| Formula | Space group | Case | Functional | Remark | Result | expt. |
|---|---|---|---|---|---|---|
| palladium nickel gallium arsenide PdNiGaAs | Pmn2₁, No. 31 | (010) slab, slab thickness = 5.6 Å | LDA | doubtful: it includes the strain energy of another functional's geometry | surface formation energy 1.66 J/m2 | - |
| SiGe5N8 | R-3m | - | TPSS | doubtful: it includes the strain energy of another functional's geometry | E_f -0.15 eV per atom | - |
| TaCu | R-3m | (10-10) surface, 6.4 Å film | PBEsol | - | work function Φ 4.67 eV | - |
| In₂Ga₃AlSb₂As₄ | Cm, No. 8 | - | PBE+D3(BJ) | - | E_f -0.18 eV per atom | - |
| scandium indium nitride ScIn₂N₃ | Cmc2₁, No. 36 | (100) slab, slab thickness = 16.0 Å | r2SCAN | - | average nearest-neighbour interatomic distance 2.105 angstrom; slab thickness between the outermost nuclei 14.07 angstrom; min. internuclear distance 2.061 angstrom | - |
| ordered GaP₀.₅As₀.₅(112̄0) surface | P3m1, No. 156 | slab thickness = 7.8 Å | revPBE | - | conduction band minimum below the vacuum level 3.55 eV | - |
| TaTiSi2 | Cmmm | (100) surface, 5.4 Å film | PBE | - | surface formation energy 1.98 J/m2 | - |
| YNi2B2C | I4/mmm | (100) surface, 5.3 Å film | PBEsol | - | surface formation energy 2.44 J/m2 | - |
| scandium gallium indium nitride Sc₃GaIn₂N₆ | Pm, No. 6 | - | PBEsol | - | volume 11.3 Å3/atom | - |
| hexagonal diamond elemental silicon | P6₃/mmc, No. 194 | - | SCAN | - | calculated energy gap 0.71 eV | band gap 1.2 eV (4-layer polytype, optical transmission) |
| niobium molybdenum sulfide NbMoS₄ | C2/m, No. 12 | two-dimensional (2D) nanosheet, 2-layer-thick film | LDA | - | energy of cleavage 0.36 J/m2 | - |
| gallium aluminum oxide GaAlO₃ | R3̄, No. 148 | (112̄0) slab, slab thickness = 9.8 Å | HSE06@PBE | - | calculated lowest direct band-gap energy E_dir 4.080 eV | GaAlO3 (alloy, R-3c): band gap 6.45 eV (film, XPS energy-loss onset) |
| KNbO3 | Pm | neutral O vacancy (6-fold site), 30-atom cell, from the pure elements | PBE | - | formation enthalpy 4.50 eV | - |
| ilmenite magnesium metatitanate(112̄0) surface | - | slab thickness = 10.1 Å | PBE | - | ionization potential (IP) 6.84 eV | - |
| Zr₂Nb₃CN₄ | Cm, No. 8 | neutral Nb_Zr defect (next to 6 N), relative to the pure elements, supercell of 30 atoms | PBEsol | - | formation enthalpy 1.59 eV | - |
| ordered W₀.₅Mo₀.₅S₁.₇₅Se₀.₂₅ | Cm, No. 8 | Sb_S defect (site 4 of 7), 1/14 substitution | r2SCAN | doubtful: the moment doesn't fit the electron count, so bands are partly filled on this k-mesh | net spin magnetisation per cell 0.793 Bohr magnetons; largest on-site spin moment 0.101 Bohr magnetons | - |
| intermetallic Pt₅InPb | P4/mmm, No. 123 | neutral In_Pt defect (12-fold site), 28 atoms/cell | PBE | - | DOS within ~0.4 eV of E_F 0.410 states/eV per atom | - |
| molybdenum rhenium sulfide MoReS₄ | Cm, No. 8 | two-dimensional (2D) nanosheet, 3-layer-thick film | optB88-vdW | - | work function Φ 4.71 eV | - |
| IrO2 | P42/mnm | - | PBEsol | - | E_f -0.88 eV per atom | formation enthalpy -242 kJ/mol |
| intermetallic PtNiCu₂ | Cm, No. 8 | - | PBEsol | doubtful | magnetic moment 0.05 μB per atom | - |
| Hg₂MgS₂Se(100) surface | I4̄m2, No. 119 | slab thickness = 4.2 Å | PET-MAD-S 1.6 (machine-learned potential) | - | surface formation energy 0.29 J/m2 | - |
| ordered SnS₁.₇₅Se₀.₂₅ | P3m1, No. 156 | - | PET-OMAD-S+D3(BJ) (machine-learned potential) | - | E_f -0.56 eV per atom | - |
| hexagonal Li3Sb | P63/mmc | (0001) surface, 16.7 Å film | RPBE+D3 | - | conduction band minimum below the vacuum level 2.32 eV | Li3Sb (hexagonal, P63/mmc): electron affinity 2.9 eV (n-type) |
| strontium lead titanium oxide SrPbTi₂O₆ | I4mm, No. 107 | - | optB88-vdW | - | calculated widest band gap in the vicinity of the Fermi level 2.060 eV; calculated E_gap (HOMO-LUMO) 2.060 eV | Pb0.5Sr0.5TiO3 (alloy): optical gap 3.55 eV (film) |
| AlB2-type YB2 | P6/mmm | Cl substituting for B, under -1% of biaxial strain in the (0001) plane, 1 in 16 | TPSS | - | DOS within ~0.4 eV of E_F 0.263 states/eV per atom | - |
| intermetallic Pd₅Pt₇Zn₂Al₂ | I4̄2m, No. 121 | - | PBEsol | - | DOS within ~0.4 eV of E_F 0.750 states/eV per atom; Pt₆ZnAl–Pd₆ZnAl mixing energy (P4/mmm endmembers as reference) -5.062 meV/atom | - |
| Ti₂CN(112̄0) surface | R3̄m, No. 166 | slab thickness = 6.0 Å | r2SCAN | doubtful | DOS within ~0.2 eV of E_F 0.525 states/eV per atom | - |
| rock-salt InN | Fm-3m | (110) surface, 8.2 Å film | PBE | - | surface formation energy 1.41 J/m2 | - |
| ordered Hf₀.₅Zr₀.₅O₂(010) surface | Pmmn, No. 59 | slab thickness = 7.2 Å | HSE06@PBE | - | ionization potential (IP) 7.17 eV | - |
| ordered Hf₀.₅Ti₀.₅N(110) surface | P4/mmm, No. 123 | slab thickness = 8.8 Å | PBE | doubtful: it includes the strain energy of another functional's geometry | surface formation energy 1.43 J/m2 | - |
| HfPt₂SSe₅ | Cm, No. 8 | two-dimensional (2D) nanosheet, 2-layer-thick film | PBE+D3(BJ) | doubtful: the cells may differ in a second way, such as a distortion that only some of them made, so their differences needn't come from the stated change | energy of cleavage 0.48 J/m2 | - |
| zirconium monosulfide(110) surface | P4/nmm, No. 129 | slab thickness = 10.2 Å | PBE | - | surface formation energy 0.59 J/m2 | - |